Computed values

At the GW (G0W0@r2SCAN) level, elemental silicon (Si) (space group C2/m, #12) shows a calculated smallest direct band-gap energy Eg,dir of 1.26 eV, a quasi-particle pole strength at the valence band top of 0.77 and a quasiparticle weight at the conduction band minimum of 0.78. In experiments on Si (diamond, Fd-3m), the smallest direct gap is 3.4 eV (approximate).
According to HSE, vanadia (V₂O₅) (space group P1̄, #2) has a calculated smallest direct band-gap energy Eg,dir of 3.54 eV and a calculated SOC-corrected band gap of 3.44 eV. In the lab, V2O5 (Pmmn) shows a smallest direct gap of 2.3 eV (powder, diffuse reflectance). In the lab, V2O5 (orthorhombic, Pmmn) shows a band gap of 2.24 eV (semiconducting state, below transition temperature).
According to r2SCAN+U+rVV10, LiTiBr₄ (space group P2/m, #10) has a calculated smallest direct band-gap energy Eg,dir of 1.93 eV.
According to GW (G0W0@r2SCAN), gamma-selenium(IV) oxide (space group Pmc2₁, #26) has a calculated smallest direct band-gap energy Eg,dir of 6.06 eV, a quasi-particle pole strength at the valence band top of 0.76, a quasiparticle weight at the conduction band minimum of 0.81, a calculated SOC-corrected band gap of 5.86 eV and a calculated direct gap Eg,dir with spin-orbit coupling included of 6.03 eV.
According to HSE, Na₄PbS₄ (space group P4̄2₁c, #114) has a calculated smallest direct band-gap energy Eg,dir of 2.40 eV, a calculated SOC-corrected band gap of 2.41 eV and a calculated direct gap Eg,dir with spin-orbit coupling included of 2.41 eV.
At the HSE level, Cd₂(PO₄)(OH) (space group P1̄, #2) shows a calculated smallest direct band-gap energy Eg,dir of 4.16 eV and a calculated SOC-corrected band gap of 4.07 eV.
At the HSE level, lanthanum(III) sulfide (La₂S₃) (space group P2₁/m, #11) shows a calculated smallest direct band-gap energy Eg,dir of 2.01 eV and a calculated SOC-corrected band gap of 2.01 eV. Experimentally, La2S3 (phase not stated) has a band gap of 2.7 eV. Experimentally, La2S3 (γ, Th3P4-defect structure, I-43d) has an optical gap of 2.9 eV.
At the HSE level, C₈H₂₈Cu₂N₁₂O₆S₆ (space group P1̄, #2) shows a calculated smallest direct band-gap energy Eg,dir of 3.29 eV and a calculated SOC-corrected band gap of 3.28 eV.
According to HSE, LiAu₃ZrTe₄ (space group P4̄3m, #215) has a calculated smallest direct band-gap energy Eg,dir of 1.66 eV, a calculated SOC-corrected band gap of 1.55 eV and a calculated direct gap Eg,dir with spin-orbit coupling included of 1.60 eV.
At the HSE level, Rb₃RhF₇ (space group Cm, #8) shows a calculated smallest direct band-gap energy Eg,dir of 2.36 eV.
At the HSE level, CsGdFeO₃ (space group P2₁/m, #11) shows a calculated smallest direct band-gap energy Eg,dir of 2.59 eV.
According to HSE, AuScS₂ (space group C2/c, #15) has a calculated smallest direct band-gap energy Eg,dir of 2.07 eV, a calculated SOC-corrected band gap of 1.79 eV and a calculated direct gap Eg,dir with spin-orbit coupling included of 1.99 eV.
At the HSE level, Tb3CuSiSe7 (space group P63) (remark: 4f levels left out) shows a calculated smallest direct band-gap energy Eg,dir of 2.61 eV.
According to HSE, MnTiS₃ (space group R3̄, #148) has a calculated smallest direct band-gap energy Eg,dir of 1.54 eV.
At the HSE level, TlFeF₆ (space group P3̄1c, #163) shows a calculated smallest direct band-gap energy Eg,dir of 4.50 eV and a calculated SOC-corrected band gap of 4.50 eV.
At the HSE level, Cs₂Bi(CO₃)₂ (space group C2/m, #12) shows a calculated smallest direct band-gap energy Eg,dir of 2.14 eV and a calculated SOC-corrected band gap of 1.78 eV.
According to HSE, La₂NHTe (space group I4̄m2, #119) has a calculated smallest direct band-gap energy Eg,dir of 1.47 eV, a calculated SOC-corrected band gap of 1.19 eV and a calculated direct gap Eg,dir with spin-orbit coupling included of 1.19 eV.
At the HSE level, C₁₀H₁₁Cl₄CuN₃ (space group P1̄, #2) shows a calculated smallest direct band-gap energy Eg,dir of 2.74 eV.
At the r2SCAN+rVV10 level, AlSe (space group P-6m2) shows a calculated smallest direct band-gap energy Eg,dir of 2.63 eV.
At the HSE level, CH₃I (space group Pnma, #62) shows a calculated smallest direct band-gap energy Eg,dir of 4.52 eV, a calculated SOC-corrected band gap of 4.32 eV and a calculated direct gap Eg,dir with spin-orbit coupling included of 4.35 eV.
According to r²SCAN, Li₇IrO₆ (space group R3, #146) has a calculated smallest direct band-gap energy Eg,dir of 0.40 eV and a calculated SOC-corrected band gap of 0.34 eV.
According to HSE, YTa(PO4)2(SO4) (space group Cc) has a calculated smallest direct band-gap energy Eg,dir of 4.80 eV, a calculated SOC-corrected band gap of 4.76 eV and a calculated direct gap Eg,dir with spin-orbit coupling included of 4.76 eV.
According to HSE, C₆H₅Cl₃KNO₅Ru (space group P1̄, #2) has a calculated smallest direct band-gap energy Eg,dir of 3.25 eV and a calculated SOC-corrected band gap of 3.19 eV.
According to HSE, C2H6SeSCl2 (space group P21) has a calculated smallest direct band-gap energy Eg,dir of 3.88 eV and a calculated SOC-corrected band gap of 3.73 eV.
According to GW (G0W0@r2SCAN), CaZn₂As₂ (space group P3̄m1, #164) has a calculated smallest direct band-gap energy Eg,dir of 1.46 eV, a quasi-particle pole strength at the valence band top of 0.78, a quasiparticle weight at the conduction band minimum of 0.79, a calculated SOC-corrected band gap of 1.36 eV and a calculated direct gap Eg,dir with spin-orbit coupling included of 1.36 eV.
According to HSE, SrLa₂F₈ (space group Cm, #8) has a calculated smallest direct band-gap energy Eg,dir of 9.03 eV and a calculated SOC-corrected band gap of 8.93 eV.
According to r2SCAN+U, BaFeO4 (space group Pnma) has a calculated smallest direct band-gap energy Eg,dir of 1.95 eV.
According to HSE, KBiCdBr₆ (space group P3̄1c, #163) has a calculated smallest direct band-gap energy Eg,dir of 4.54 eV, a calculated SOC-corrected band gap of 3.34 eV and a calculated direct gap Eg,dir with spin-orbit coupling included of 3.36 eV.
According to r2SCAN+rVV10, YSeCl (space group Pmmn) has a calculated smallest direct band-gap energy Eg,dir of 2.72 eV.
According to HSE, Li2PbHgF8 (space group C2/m) has a calculated smallest direct band-gap energy Eg,dir of 4.20 eV, a calculated SOC-corrected band gap of 3.54 eV and a calculated direct gap Eg,dir with spin-orbit coupling included of 4.07 eV.
At the r2SCAN+rVV10 level, S₄At₂O₁₅ (space group P1, #1) shows a calculated smallest direct band-gap energy Eg,dir of 2.51 eV, a calculated SOC-corrected band gap of 2.64 eV and a calculated direct gap Eg,dir with spin-orbit coupling included of 2.80 eV.
At the HSE level, Eu₂MgH₆ (space group P3̄m1, #164) shows a calculated smallest direct band-gap energy Eg,dir of 2.16 eV.